Calculations on AlTiB4 [Pmmm] with PBE yield an atomic volume of 8 Å3/atom.
Calculations on cubic spinel Mn3O4 with PET-OMat-S (machine-learned potential) yield an atomic volume of 12 Å3/atom. Measurements on Mn3O4 (I41/amd) find a volume of 11.21 Å³/atom (diffraction).
With optB88-vdW, we obtain for Pd2LaSb2 [P4/nmm] an atomic volume of 24 Å3/atom.
Calculations on Ti2SrBaO6 [Fm-3m] (-1.5% uniaxial strain parallel to [111]) with rigid-ion Morse (force field) yield an atomic volume of 12 Å3/atom.